Simulation summary

HSE06@PBE predicts that Na₃PSe₄ (I4̄3m) (constrained to the Na₃SbSe₄ lattice) has a theoretical lowest direct bandgap of 2.253 eV.
DFT (PBEsol) gives Al₂GaYN₄ (P2/m) (constrained to the YScAl₂N₄ lattice) a theoretical lowest direct bandgap of 1.079 eV.
HSE03 predicts that wurtzite-derived ZnSiN₂ has a theoretical lowest direct bandgap of 4.929 eV.
DFT (PBEsol) predicts that a free-standing 2D crystal of InS (constrained to the InSe lattice) has a theoretical lowest direct bandgap of 2.051 eV.
HSE06 hybrid DFT predicts that a sheet of CuCl has a theoretical lowest direct bandgap of 3.324 eV.
HSE06 hybrid DFT gives Zn₂SSe (P4̄m2) a theoretical lowest direct bandgap of 2.305 eV.
HSE06@PBE gives a free-standing 2D crystal of Bi₃SbTe₆ a theoretical lowest direct bandgap of 1.507 eV.
HSE06 hybrid DFT predicts that TiZrPb₂O₆ (P4mm) (uniaxially strained by +1% along [110]) has a theoretical lowest direct bandgap of 4.162 eV.
PBE+D3 gives B6P (R-3m) a theoretical lowest direct bandgap of 2.473 eV.
WC gives ScTlK₂Br₆ (Fm3̄m) (pressurized to 2 GPa) a theoretical lowest direct bandgap of 2.370 eV.
HSE06@PBE predicts that a free-standing 2D crystal of MoWSe₄ (under an in-plane biaxial strain of -1.2%) (remark: doubtful: the step to a band edge, which was taken from another method's bands, may not hold here) has a theoretical lowest direct bandgap of 2.072 eV.
In the lab, SiO2 (P42/mnm) shows an optical gap of 8.75 eV (single crystal, 290 K, optical absorption threshold). PBE+D3(BJ) gives β-quartz SiO₂ a theoretical lowest direct bandgap of 5.869 eV.
HSE06@PBE predicts that SnAl₂BaO₆ (R32) (pressurized to 1.5 GPa) has a theoretical lowest direct bandgap of 1.678 eV.
LAK predicts that AlGaN₂ (P3m1) has a theoretical lowest direct bandgap of 3.672 eV.
DFT-LDA gives GaIn₃Se₄ (P3m1) (uniaxially strained by -1% along [112̄0]) a theoretical lowest direct bandgap of 0.241 eV.
r2SCAN meta-GGA gives Cd₄SeTe₃ (Cm) ((100) biaxial strain, ε = -1.2%) a theoretical lowest direct bandgap of 0.902 eV.